[r2SCAN+D3(BJ)-ATM] tetragonal KBO2 (potassium metaborate) (space group I-42d): heat of formation = -2.29 eV per atom [measured: KBO2 (R-3c): formation enthalpy = -981.6 kJ/mol (298.15 K)]
[PBEsol] In4BiSb3 (space group P-43m), +1.6% uniaxial strain along [001]: strain-induced change in total energy = 0.827 meV atom⁻¹, applied uniaxial stress (σ > 0 for tension) = 0.510 GPa
[rVV10] monoclinic SnMo2S5Se (space group Cm), -3% (001) biaxial strain, out-of-plane dimension fixed: calculated energy band gap = 0.00 eV
[WC] tetragonal MoPtAl2 (space group P4/mmm), -3% equibiaxial strain in (001): calculated energy band gap = 0.00 eV
[r2SCAN] LaCrO3 (space group R-3c) (remark: not the ground state): average volume per atom = 11.8 Å³/atom [measured: volume = 11.79 Å³/atom (diffraction)]
[r2SCAN+D4] Ga3BAs4 (space group R3m): heat of formation = -0.21 eV per atom
[SevenNet-l3i5 (machine-learned potential)] InAl3Bi4 (space group P3m1): average volume per atom = 35.2 Å³/atom
[MACE-MPA-0 (machine-learned potential)] Hf4Sn2Bi5Sb (space group Fmm2): transverse wave speed c_T in a polycrystalline solid = 1.696 km/s, Debye temperature from elastic constants = 191.8 K
[SOGGA] cubic HfPtNiZn (space group F-43m): average volume per atom = 14.7 Å³/atom
[optB88-vdW] trigonal TaSnSSe3 (space group P3m1): heat of formation = -0.47 eV per atom
[PET-OMat-S (machine-learned potential)] tetragonal CuAgHgSiTe4 (space group I-4): bulk modulus B = 42 GPa
[HSE06] tetragonal LaIr5Al2 (space group I4/mmm) (remark: without LO-TO splitting): ω_max(Γ) = 374 cm^-1